First-principles data

Calculations on Rh2GeAs in Pmn2_1, no. 31 with r2SCAN yield a volume of 15.3 Å³ per atom. Calculations on La3Ga5ZrO14 in P321, no. 150 with r2SCAN yield a volume of 13.4 Å³ per atom. With r2SCAN, we obtain for Y2CdZn2Si in P3m1, no. 156 a volume of 20.9 Å³ per atom. With r2SCAN, we obtain for CuSb2Te2I in P-3m1 a volume of 31.4 Å³ per atom. Calculations on BaPbSn in P3m1, no. 156 with r2SCAN yield a volume of 37.1 Å³ per atom. Measurements on InP (F-43m) find a volume of 25.41 Å³/atom (diffraction). Calculations on zinc-blende InP in F-43m with HSE06 yield a volume of 25.7 Å³ per atom. Calculations on Y2Se in P-3m1, no. 164 with r2SCAN yield a volume of 28.0 Å³ per atom. With r2SCAN+rVV10, we obtain for Tl2PdAs2Se6 in P-3, no. 147 a volume of 26.0 Å³ per atom.